First-principles data

When Y3MgC3 in Pmma is calculated with r²SCAN+rVV10, the ρλ product along the least favorable axis is 55.9 ×10⁻¹⁶ Ω m². When La3FeAu in C2/m is calculated with r2SCAN meta-GGA, the density of states at the Fermi energy is 0.89 per eV per atom. When Na3PaF8 in I4/mmm is calculated with r2SCAN meta-GGA, the per-atom electron population of the occupied Pa(6d) states is 1.3, the DOS-weighted average of E − E_VBM over occupied Pa 6d states is -2.75 eV, the per-atom electron population of the occupied Pa(5f) states is 1.3, the DOS-weighted average of E − E_VBM over occupied Pa 5f states is -1.62 eV, the per-atom electron population of the occupied F(2p) states is 5.5 and the DOS-weighted average of E − E_VBM over occupied F 2p states is -1.43 eV. We ran HSE06 hybrid DFT on CuPuZrS4 in Imma and found that its calculated E_gap is 0.34 eV. We ran HSE06 hybrid DFT on C10H12AgF4N2NbO3 in Cmme and found that its calculated lowest direct bandgap is 3.39 eV and its calculated SOC-corrected band gap is 3.16 eV. When Ba2PdAg3Bi4 in P-4m2 is calculated with r²SCAN+rVV10, the calculated SOC-corrected band gap is 0.00 eV. When ordered Hf0.5Zr1.5Ge in Fmm2 is calculated with r2SCAN meta-GGA, the imaginary part of the interband dielectric function at 0.5 eV is 35, the imaginary part of the interband dielectric function at 0.75 eV is 31, the imaginary part of the interband dielectric function at 1 eV is 27, the imaginary part of the interband dielectric function at 1.25 eV is 24, the imaginary part of the interband dielectric function at 1.5 eV is 21 and the imaginary part of the interband dielectric function at 2 eV is 17. We ran r2SCAN meta-GGA on MgNiPdGa in F-43m and found that its CIELAB lightness is 74, its CIE a* is -1, its CIE 1976 b* coordinate is 1 and its CIELAB chroma C* is 1. We ran r2SCAN meta-GGA on K2LiReO4 in I-4 and found that its energy above the hull (EAH) is 71 meV atom⁻¹, its cohesive energy is 4.65 eV atom⁻¹, its mass per unit volume is 4.47 g/cm^3 and its spin-orbit-corrected formation energy per atom is -1.868 eV atom⁻¹. We ran HSE06 hybrid DFT on C18H22CuN4O8S2 in P-1 and found that its calculated lowest direct bandgap is 2.64 eV. When Ca4Bi2Sb in I-42d is calculated with r²SCAN+rVV10, the CIELAB lightness is 66, the CIE a* is -4, the CIE 1976 b* coordinate is -7 and the CIELAB chroma C* is 9. When Ra2Am(BO3)2 in C2/m is calculated with r2SCAN meta-GGA, the formation energy per atom is -2.89 eV atom⁻¹. We ran r²SCAN+rVV10 on La6As5S in C2/m and found that its orbital-resolved DOS at E_F for La 5d (eV⁻¹ per La atom) is 0.31, its orbital-resolved DOS at E_F for La 4f (eV⁻¹ per La atom) is 0.038, its orbital-resolved DOS at E_F for As 4s (eV⁻¹ per As atom) is 0.001, its orbital-resolved DOS at E_F for As 4p (eV⁻¹ per As atom) is 0.055 and its orbital-resolved DOS at E_F for S 3p (eV⁻¹ per S atom) is 0.028. Measurements on C9H5N3S (P-1) find a volume of 11.41 Å³/atom (293 K, diffraction). When C9H5N3S in P-1 is calculated with r²SCAN+rVV10, the volume per atom is 10.7 A^3/atom. We ran r²SCAN+rVV10 on Rb2Pd3Se4 in Fddd and found that its energy above the hull (EAH) is 0.0 meV atom⁻¹, its cohesive energy is 3.68 eV atom⁻¹ and its mass per unit volume is 5.67 g/cm^3. We ran r²SCAN+rVV10 shifted to the HSE06 gap on Zn3InAlSe6 in R3 and found that its long-wavelength refractive index is 2.49, its ε_∞ is 6.19, its real refractive index (589 nm) is 2.67, its birefringence Δn at long wavelengths is 0.022, its optical anisotropy Δn (589 nm) is 0.039 and its photon energy at which the direct absorption coefficient reaches 1 μm⁻¹ is 2.47 eV. We ran r2SCAN meta-GGA on Sr3Pd4Al4 in Immm and found that its distance between the nearest palladium and aluminum atoms is 2.64 Å and its distance between the nearest strontium and palladium atoms is 3.05 Å. We ran r²SCAN + SOC on Mg3Nb2O8 in C2/m and found that its valence-band spin-splitting energy is 0.00 meV, its spin-splitting parameter α of the valence band is 0.00 eV Å, its conduction band spin-splitting energy is 0.00 meV and its CB spin-splitting coefficient α is 0.00 eV Å. We ran r²SCAN+rVV10 on C9H16O4 in C2/c and found that its electron effective mass along b is 3.7 m0 and its m_e*[001] is 8.3 m0. When Mn3WO6 in R3 is calculated with r²SCAN+U, the conduction-band effective mass is 1.80 m0. When ferrous pseudobrookite (iron dititanate) is calculated with r²SCAN+U, the average Bader volume per Fe atom is 10.1 Å3, the average Bader volume per Ti atom is 7.0 Å3 and the average Bader volume per O atom is 13.8 Å3. When NaBa3PdO6 in R-3c is calculated with r2SCAN meta-GGA, the relative change in magnetic moment per unit volumetric strain, (dM/M)/(dV/V) is 0.11 and the modulus of hydrostatic compression is 90.3 GPa. When Cs2InAs in Amm2 is calculated with r²SCAN+rVV10, the hole effective mass along [010] is 1.1 m0, the hole effective mass along [100] is 2.0 m0 and the c-axis hole effective mass is 7.0 m0. We ran r²SCAN+rVV10 shifted to the HSE06 gap on Tl2PaI4Br2 in C2/m and found that its long-wavelength refractive index is 2.04, its ε_∞ is 4.15, its real refractive index (589 nm) is 2.10, its birefringence Δn at long wavelengths is 0.056, its optical anisotropy Δn (589 nm) is 0.064 and its Abbe coefficient is 24.